First-principles data

Crystal & Space group & System & Functional & Remark & Highest optical phonon frequency at Γ [cm-1] & experimental value \\
\hline
trigonal SiGe & P3m1 & under 1 GPa & GGA-PBE & without LO-TO splitting & 481 & Si0.5Ge0.5 (diamond-type random alloy, Fd-3m): highest zone-centre phonon 490 cm⁻¹ (film, 300 K, Raman scattering) \\